Calculated properties

According to r2SCAN, potassium copper tungsten sulfide (KCu3WS4) (No. 3) has a net magnetic moment μ of 0.00 μ_B/atom. According to r2SCAN+rVV10, lead cadmium bromide (PbCdBr4) (No. 19) has a net magnetic moment μ of 0.00 μ_B/atom. According to r2SCAN, nickel iridium aluminum silicide (Ni6IrAl6Si2) (No. 160) has a net magnetic moment μ of 0.00 μ_B/atom. At the r2SCAN level, palladium arsenide (PdAs3) (No. 204) shows a net magnetic moment μ of 0.00 μ_B/atom. At the r2SCAN level, zirconium manganese phosphide (ZrMnP) (No. 62) (remark: the magnetic order is undecided) shows a net magnetic moment μ of 0.70 μ_B/atom. When it is measured, the net moment is 0.633 μB/atom (at 50 K, by magnetometry, on a single crystal). According to r2SCAN, LiReO3 (P2/c) has a net magnetic moment μ of 0.00 μ_B/atom. According to r2SCAN, yttrium hafnium nitride (Y3Hf2N5) (No. 12) has a net magnetic moment μ of 0.00 μ_B/atom. According to r2SCAN, ruthenium silicide (Ru4Si3) (No. 62) has a net magnetic moment μ of 0.00 μ_B/atom.